Computed values

SrEuMg4Sb4 in P2/m was studied in PBEsol+U, where its volume equals 29.4 A^3/atom.
SnVSr₂S₆ in P3̄m1 was studied in PET-OMat-S (machine-learned potential), where its volume equals 24.2 A^3/atom.
Within PET-MAD-S 1.6 (machine-learned potential), HfIn₂MgO₆ in P3̄m1 (+0.75% strain applied along the [112̄0] axis) is found to have a volume of 12.7 A^3/atom.
TiIr3O8 in C2/m (at 2.5 GPa) was studied in DFT (PBEsol), where its volume equals 10.4 A^3/atom.
Within SevenNet-0 (machine-learned potential), InAuS in Cmme is found to have a volume of 30.2 A^3/atom.
Within DFT (PBE), CuFe₅Se₆ in R3̄ is found to have a volume of 16.0 A^3/atom.
MnZnTe2 in P-4m2 was studied in DFT (PBEsol), where its volume equals 28.4 A^3/atom.
Mg₂KRbF₆ in Fm3̄m was studied in DFT (PBEsol), where its volume equals 13.1 A^3/atom.
Ti3W2Al11 in P4mm was studied in PET-OMat-S (machine-learned potential), where its volume equals 15.6 A^3/atom.
Within MACE-MPA-0 (machine-learned potential), Nb₃Sc in P2/m is found to have a volume of 19.0 A^3/atom.
TiCo6Ge6 in P6/mmm was studied in CHGNet 0.3.0 (machine-learned potential), where its volume equals 13.0 A^3/atom.
Within PBE+U, CrInCa₂O₅ in Ima2 is found to have a volume of 14.4 A^3/atom.
Nb₆AsP₅ in Cm (+2% strain applied along the [001] axis) was studied in PET-MAD-S 1.6 (machine-learned potential), where its volume equals 16.4 A^3/atom.
TaMo6 in Fmmm (+3% uniaxial strain along [010]) was studied in PET-MAD-S 1.6 (machine-learned potential), where its volume equals 16.3 A^3/atom.
Rh in Fm-3m was studied in DFT (PBE), where its volume equals 14.0 A^3/atom. In experiments on Rh (Fm-3m), the volume is 13.75 Å³/atom (diffraction).
AlNiY₂O₆ in P4/mmm (at a pressure of 4.5 GPa) was studied in DFT (PBE), where its volume equals 10.2 A^3/atom.
Within AM05, GaAlSc₂N₄ in P1̄ (P1̄-ordered, unlike-pair fraction 80%) is found to have a volume of 10.2 A^3/atom.
MoNbSe₄ in Cm was studied in rVV10, where its volume equals 21.9 A^3/atom.
TiVCN in R3m was studied in DFT (r2SCAN), where its volume equals 9.3 A^3/atom.
TiSi₂O₆ in C222 (at a pressure of 6 GPa) was studied in PET-OMAD-S (machine-learned potential), where its volume equals 14.9 A^3/atom.
Within DFT (PBEsol), VRbF₃ in Pm3̄m is found to have a volume of 14.1 A^3/atom. Measurements on it find a volume of 14.63 Å³/atom (diffraction).
cubic scandium trifluoride was studied in r2SCAN+SOC, where its volume equals 16.5 A^3/atom. As measured, it has a volume of 16.15 Å³/atom (300 K, diffraction).
Al₂CuCo in P4/mmm was studied in MACE-MPA-0 (machine-learned potential), where its volume equals 12.3 A^3/atom.
TiZr₄C₂N₃ in I4/mmm was studied in SevenNet-0 (machine-learned potential), where its volume equals 12.1 A^3/atom.